First-principles data

Task: estimate the SCAN result for diamond-cubic Ge (Fd$\bar{3}$m, no. 227).
Answer: average volume per atom 22.8 A^3/atom
When it is measured, the volume is 22.64 Å³/atom (298 K, diffraction).

Q: What does DFT (r2SCAN) give for Co$_{2}$NiSe$_{4}$ (Fd$\bar{3}$m, no. 227)?
A: The average volume per atom is 16.9 A^3/atom.

Q: What does PET-MAD-S 1.6+D3(BJ) (machine-learned potential) give for GaYP2 (P3m1)?
A: The average volume per atom is 25.3 A^3/atom.

Task: estimate the PBEsol+D3 result for ordered GaTe$_{0.5}$Se$_{0.5}$ (P$\bar{6}$m2, no. 187) (2 GPa).
Answer: average volume per atom 25.7 A^3/atom

Task: estimate the DFT (PBEsol) result for AlCsO$_{2}$ (Fd$\bar{3}$m, no. 227).
Answer: average volume per atom 16.7 A^3/atom
In experiments on AlCsO2 (Fd-3m), the volume is 16.60 Å³/atom (diffraction).

Q: What does DFT (r2SCAN) give for Nb$_{2}$ZrPb$_{3}$O$_{9}$ (P4/mmm, no. 123) (under biaxial strain of -1% in the (001) plane)?
A: The average volume per atom is 13.5 A^3/atom.

Task: estimate the EAM (force field) result for B2 AlNi (Pm$\bar{3}$m, no. 221) (under biaxial strain of -1.5% in the (111) plane).
Answer: average volume per atom 11.1 A^3/atom
Measurements on unstrained AlNi (Pm-3m) find a volume of 11.96 Å³/atom (diffraction).

Q: What does DFT (PBEsol) give for R8 Si (under biaxial strain of +2% in the (0001) plane)?
A: The average volume per atom is 18.6 A^3/atom.
Measurements on unstrained Si (Fd-3m) find a volume of 20.02 Å³/atom (diffraction).